DFT results

crystal  symmetry  system  measured  theory  remark  magnetization M [μB/atom]
TiAg<sub>3</sub>  No. 139  -  -  r2SCAN  -  0.26
PrAgAl<sub>3</sub>  No. 107  biaxial ε<sub>∥</sub> = -0.75%, (100) plane  -  PBEsol  -  0.44
Sc2CoAl  P4/mmm  on the lattice of Sc2CoIn  -  r2SCAN  -  0.22
Au6Mn5  Immm  at 16 GPa  -  r2SCAN  -  0.38
Ta<sub>5</sub>Mn<sub>4</sub>Co  No. 123  -  -  PBEsol+SOC  -  0.15
Ta<sub>2</sub>MnSe<sub>4</sub>  No. 12  parallel spins  -  LDA  -  0.63
TaCoNiGa  No. 131  -  -  PBEsol  doubtful  0.20
CmO<sub>2</sub>  No. 225  biaxial ε<sub>∥</sub> = -0.5%, (111) plane  -  PBEsol+SOC  -  1.86
CmPt<sub>2</sub>  No. 227  [111] axis strained uniaxially by +0.5%  -  r2SCAN  -  2.35
Ni<sub>2</sub>CoGaO<sub>6</sub>  No. 146  under biaxial strain of +3% in the (0001) plane, other dimensions fixed  -  HSE06  -  0.20
CaCuF<sub>6</sub>  No. 148  -  -  vdW-DF-C09  -  0.12
Ti<sub>3</sub>PtO  No. 221  -  -  optB88-vdW  doubtful  0.16
YCr<sub>2</sub>AlO<sub>6</sub>  No. 146  R3 ordered phase, 12% dissimilar pairs  -  PBEsol+U  not the ground state  0.60
MnTe  P63/mmc  -  -  WC  -  0.00
NaCrHfTe<sub>4</sub>  No. 8  (001)-layered antiferromagnetic order  -  HISS  -  0.00
Ca<sub>2</sub>Co<sub>3</sub>P  No. 166  -  -  PBEsol  -  0.20
CoNi2Ga  P4/mmm  -3% biaxial strain in the (001) plane  -  r2SCAN+SOC  -  0.54
MnAlBSnO<sub>6</sub>  No. 146  -  -  LDA  -  0.50
Co<sub>3</sub>CuAl<sub>2</sub>  No. 156  at 4.5 gigapascals  -  LDA  -  0.25
CoNiPd2  P-6m2  -  -  r2SCAN  doubtful: two programs disagree under PBEsol  0.84
Rb<sub>3</sub>NiO<sub>2</sub>  No. 136  [110] axis strained uniaxially by +0.75%  -  HSE06  -  0.17
MnAs2O6  P-31m  on the lattice of MnSb2O6  -  N12  -  0.56
VCl<sub>3</sub>  -  two-dimensional structure  -  r2SCAN+rVV10  -  0.50
Ca2CrO4  I4/mmm  -  -  TASK  -  0.29
HfVSe<sub>4</sub>  No. 11  magnetic ordering: ferromagnetic  -  r2SCAN+D3(BJ)  -  0.19
full-Heusler Co<sub>2</sub>FeGe  -  -  saturation moment per atom = 1.498 μB (polycrystal, saturation magnetization)  revTPSS  -  1.44
MoBr<sub>4</sub>  No. 12  uniaxial [001] strain of +1.6%, laterally clamped  -  HISS  -  0.20
Fe<sub>4</sub>Pt<sub>3</sub>Ni  No. 47  -  -  HSE06  -  1.88
Ti<sub>4</sub>NbCu<sub>3</sub>  No. 123  -  -  LDA  -  0.21
Sc<sub>2</sub>CoVO<sub>6</sub>  No. 146  -  -  HLE16  -  0.40
Hf<sub>2</sub>Co<sub>7</sub>  No. 12  -  -  rMS-RPBEl  -  1.03
W<sub>2</sub>CrTe<sub>4</sub>Se<sub>2</sub>  No. 156  -  -  r2SCAN  -  0.23